{"compound": "monoclinic LiAs3O8", "space_group": "C2/m, #12", "method": "SevenNet-0 (machine-learned potential)", "volume [Å³ per atom]": 13}
{"compound": "orthorhombic Rb5H4Cl", "space_group": "Immm, #71", "method": "PBEsol", "volume [Å³ per atom]": 28}
{"compound": "rhombohedral Cu3VS3Te", "space_group": "R3m, #160", "method": "LDA+U", "volume [Å³ per atom]": 20}
{"compound": "B2NP", "space_group": "P3m1", "system": "at 4 GPa", "method": "PET-OMAD-S (machine-learned potential)", "volume [Å³ per atom]": 9}
{"compound": "Ti6ZnSn", "space_group": "Pm-3", "method": "PBEsol", "volume [Å³ per atom]": 16}
{"compound": "tetragonal WRh4Al3", "space_group": "P4/mmm, #123", "method": "r²SCAN", "volume [Å³ per atom]": 14}
{"compound": "monoclinic FrTl2NbSeS3", "space_group": "Cm, #8", "method": "PET-MAD-S 1.6 (machine-learned potential)", "volume [Å³ per atom]": 34}
{"compound": "α-GeSe", "system": "(001)-plane biaxial strain: -1.5%", "experiment": "unstrained GeSe (Pnma): volume 22.91 Å³/atom (diffraction)", "method": "r2SCAN+rVV10", "volume [Å³ per atom]": 23}
{"compound": "Cd3Zn3Te5Se", "space_group": "Cm", "method": "r2SCAN+rVV10", "volume [Å³ per atom]": 30}
{"compound": "rhombohedral NiSnSb", "space_group": "R-3m, #166", "method": "SCAN+rVV10", "volume [Å³ per atom]": 20}
{"compound": "trigonal Ta2TiSi2C5", "space_group": "P3m1, #156", "method": "HSE06", "volume [Å³ per atom]": 12}
{"compound": "HfMo2VC4", "space_group": "P4/mmm", "method": "PBEsol", "volume [Å³ per atom]": 10}
{"compound": "hexagonal TiSn", "space_group": "P63/mmc, #194", "method": "vdW-DF-C09", "volume [Å³ per atom]": 22}
{"compound": "tetragonal RhAl", "space_group": "P42/mmc, #131", "method": "HSE06", "volume [Å³ per atom]": 14}
{"compound": "InGaAlN3", "space_group": "P3m1", "system": "+1% uniaxial strain along [0001]", "method": "r²SCAN", "volume [Å³ per atom]": 12}
{"compound": "tetragonal NbCo4Al5", "space_group": "P4/mmm, #123", "method": "SCAN", "volume [Å³ per atom]": 12}
{"compound": "tetragonal Ir4Ga3Ge", "space_group": "P4/mmm, #123", "method": "r2SCAN-L", "volume [Å³ per atom]": 14}
{"compound": "trigonal SrGeTeO6", "space_group": "P312, #149", "experiment": "volume 13.34 Å³/atom (diffraction)", "method": "PBEsol", "volume [Å³ per atom]": 13}
{"compound": "triclinic Hg2Cd2Se2TeS", "space_group": "P1, #1", "method": "PET-OMat-S+D3(BJ) (machine-learned potential)", "volume [Å³ per atom]": 30}
{"compound": "hexagonal ScTi5", "space_group": "P-62m, #189", "method": "PET-OMAD-S (machine-learned potential)", "volume [Å³ per atom]": 18}
{"compound": "Mn2FeGa", "space_group": "F-43m", "system": "-3% biaxial strain in the (001) plane", "method": "PBEsol", "remark": "doubtful", "volume [Å³ per atom]": 11}
{"compound": "monoclinic Cs4H2ClBr", "space_group": "P2/m, #10", "system": "at 6 GPa", "method": "WC", "volume [Å³ per atom]": 28}
{"compound": "hexagonal MgCuLa", "space_group": "P-62m, #189", "method": "HSE06", "volume [Å³ per atom]": 25}
{"compound": "hexagonal La3AgAl3Ge2", "space_group": "P-62m, #189", "method": "PBEsol", "volume [Å³ per atom]": 23}
{"compound": "SiSe2", "space_group": "I-42d", "experiment": "SiSe2 (Ibam): volume 28.28 Å³/atom (diffraction)", "method": "PBEsol", "volume [Å³ per atom]": 25}
{"compound": "orthorhombic Al4AsBi3", "space_group": "Pmm2, #25", "method": "PBEsol", "volume [Å³ per atom]": 29}
{"compound": "monoclinic Ba3Sr3P3ICl2", "space_group": "Cm, #8", "system": "(001)-plane biaxial strain: -2.4%", "method": "PET-OMat-S (machine-learned potential)", "volume [Å³ per atom]": 34}
{"compound": "orthorhombic AgCu2PS4", "space_group": "Pmn21, #31", "system": "(001)-plane biaxial strain: +0.8%", "method": "r²SCAN", "volume [Å³ per atom]": 19}
{"compound": "rhombohedral Be3Zn2S5", "space_group": "R3m, #160", "method": "PET-OMat-S (machine-learned potential)", "volume [Å³ per atom]": 17}
{"compound": "Cs4TlCl5", "space_group": "I4", "system": "+1.2% uniaxial strain along [100]", "method": "LDA", "volume [Å³ per atom]": 37}
{"compound": "rhombohedral YGaSe2", "space_group": "R-3m, #166", "method": "PET-OMat-S (machine-learned potential)", "volume [Å³ per atom]": 27}
{"compound": "Ca4Sc6O13", "space_group": "I-43m", "method": "r²SCAN", "volume [Å³ per atom]": 18}